r2SCAN gives intermetallic FeCu2Al2(001) surface (space group No. 139) a surface energy γ of 1.8 J/m².
r2SCAN gives the scandium hafnium titanium carbide Sc3Hf2TiC4 (space group No. 12) an elastic shear modulus of 83 GPa and a Young's modulus of 204 GPa.
r2SCAN+rVV10 predicts that the calcium magnesium zirconium oxide CaMgZr12O26 (space group No. 148) has a magnetic moment of 0.0 μ_B/atom.
r2SCAN predicts that TeSO6 (space group No. 2) has a cell volume per atom of 13 Å3/atom.
r2SCAN, harmonic predicts that the cobalt aluminum oxide CoAlO3 (space group No. 161) has a lowest Γ-point optical phonon frequency (r2SCAN, negative if imaginary) of 299 cm^-1, a r2SCAN maximum zone-center phonon frequency without the nonanalytic correction of 733 cm^-1, a r2SCAN minimum phonon frequency ω_min over cell-doubling modes (< 0 if imaginary) of 196 cm^-1, a largest imaginary phonon frequency (r2SCAN, given as negative, 0 if none) of 0 cm^-1, a max. phonon freq. (r2SCAN) of 752 cm^-1 and a r²SCAN mean phonon frequency of 489 cm^-1.
r2SCAN gives intermetallic Co4Pt3 (space group No. 65) a density of 14.99 g/cc, an E_hull (compound itself excluded from the hull) of 42 meV/atom, a cohesion energy of 5.23 eV per atom and a DOS at the Fermi level of 0.73 per eV per atom.
HSE06 predicts that K3Ta3Si2O13 (space group P-62m) has a cell volume per atom of 13 Å3/atom. When it is measured, the volume is 13.34 Å³/atom (diffraction).
r2SCAN predicts that Zr9C8 (space group P-31m) has a cell volume per atom of 14 Å3/atom.
r2SCANh gives LiAlGeO4 (space group P4122) a cell volume per atom of 9 Å3/atom. When LiAlGeO4 (R-3) is measured, the volume is 11.98 Å³/atom (diffraction).
HSE06 predicts that the lutetium yttrium nitride Lu2YN3 (space group No. 164) has a calculated smallest direct gap of 1.57 eV and a calculated band gap with SOC of 0.88 eV.
r2SCAN+rVV10 predicts that ordered Hg0.5Cd0.5Te0.5S0.5 (space group No. 160) has an elongation of the equilibrium morphology of 1.11, a flatness of the minimum-surface-energy crystal shape of 1, a percentage area of the main crystallographic form in the equilibrium habit of 54 %, a weighted surface energy of the Wulff shape of 0.29 J/m², an E_f of a 5 nm nanoparticle of -0.316 eV per atom and a Wadell sphericity of the Wulff polyhedron of 0.90.
r2SCAN predicts that the (110) surface of iron oxide Fe2O3 (space group No. 60) has an E_vac − E_VBM of 7.0 eV. As measured, Fe2O3 (hematite (alpha, corundum type), R-3c) has an ionisation energy of 6.6 eV (film, photoelectron spectroscopy).